When Cs2NiO2 [I4/mmm, No. 139] (same cell size and shape as Rb2NiO2) is calculated with WC, the highest spin moment of any atom is 1.220 μ_B.

When rutile (titanium dioxide) (+1.5% biaxial strain in (100), no Poisson relaxation) is calculated with PBE, the mean nearest-neighbor separation is 1.976 Å, the shortest O–X distance (X in the first shell) is 1.976 Å and the longest O bond length in the first coordination shell is 2.027 Å.

When orthorhombic platinum silicide [Pnma, No. 62] (uniaxial strain ε = +1.5% along [100]) is calculated with r2SCAN, the N(E) within ~0.2 eV of E_F is 0.225 states/eV per atom.

We ran GW (G0W0@PBE) on KZnLaH6 [P3m1, No. 156] and found that its calculated minimum direct energy gap is 3.461 eV.

We ran PBE+D3(BJ) on NaH2N [P42/ncm, No. 138] (remark: doubtful) and found that its harmonic mean of the directional hole effective masses is 2.538 m₀.

We ran PBE on InAl5N3As3 [P3m1, No. 156] (external pressure of 6 GPa) and found that its N(E) within ~0.4 eV of E_F is 0.235 states/eV per atom.

When SnC2O6 [C2] (+1.5% shear strain between [001] and [010]) is calculated with PBEsol, the electron effective mass m* is 0.66 m₀.

We ran r2SCAN on Sb [P4/mmm] (remark: doubtful: the k-mesh, or the interpolation on it, may be too coarse) and found that its N(E) within ~0.4 eV of E_F is 0.472 states/eV per atom.

We ran r2SCAN+rVV10 on zinc-blende SiGe and found that its atomic volume is 21.2 Å³ per atom.

We ran PBEsol on NaO (sodium peroxide) [Immm, No. 71] ((010)-plane biaxial strain: -2.4%) and found that its harmonic mean of the directional hole effective masses is 2.703 m₀.

We ran r2SCAN on K3Co2F9 [P63/mmc, No. 194] and found that its highest spin moment of any atom is 3.190 μ_B.

We ran PBEsol on InGaAl2AsP2Sb [Pm, No. 6] (under +2.25% shear between [001] and [010]) and found that its calculated minimum direct energy gap is 0.222 eV.

We ran PBEsol on Sn2Si3 [Imm2, No. 44] ((100)-plane biaxial strain: -1%) and found that its atomic volume is 24.9 Å³ per atom.

We ran PET-OMat-S (machine-learned potential) on TaP (tantalum phosphide) [Fm-3m, No. 225] and found that its G_VRH is 72.93 GPa, its isotropic Young's modulus in the Voigt–Reuss–Hill (VRH) scheme is 192.8 GPa, its total energy with respect to the WC structure type is 514.0 meV atom⁻¹, its ν_VRH is 0.322, its longitudinal sound speed in the polycrystalline material is 5.049 km/s and its transverse acoustic velocity v_T in polycrystalline form is 2.589 km/s.

We ran PBE+U on an ultrathin sheet of CrOCl (chromium(III) oxychloride) and found that its lowest ω_opt(Γ) (< 0 if imaginary) is 83.03 cm-1.

We ran HSE03 on H4CuO2Cl2 [C2/m, No. 12] (remark: not the ground state) and found that its highest spin moment of any atom is 0.734 μ_B.

We ran PBEsol on an ultrathin sheet of HfTi2Se6 and found that its work function is 5.29 eV.

When face-centered cubic gold is calculated with PBEsol, the atomic volume is 17.0 Å³ per atom. Experiment gives it a volume of 16.96 Å³/atom (diffraction).

When SnSi4C3Ge2 [P3m1, No. 156] is calculated with LDA, the formation energy per atom is 0.10 eV/atom.

When a sheet of HfZr2Se6 is calculated with PBEsol, the average in-plane Young's modulus of the sheet is 65.70 N/m.

When Ga2AlP2As [P3m1, No. 156] ((0001)-plane biaxial strain: -1.2%) is calculated with GFN1-xTB (tight binding), the E(ε) − E(0) is 2.982 meV atom⁻¹ and the average in-plane normal stress (+ tensile, − compressive) is -1.802 GPa.

We ran HSE06 on MgZn4S3Se2 [R3m] (-2.4% biaxial strain in the (0001) plane) and found that its calculated E_g is 2.85 eV.

When SnSiO4 [P21, No. 4] is calculated with LDA (remark: doubtful: it includes the strain energy of another functional's geometry), the formation energy per atom is -2.32 eV/atom.

We ran PBE on B4NP3 [R3m, No. 160] and found that its C13 is 53.14 GPa, its C33 is 480.6 GPa and its C44 is 145.3 GPa.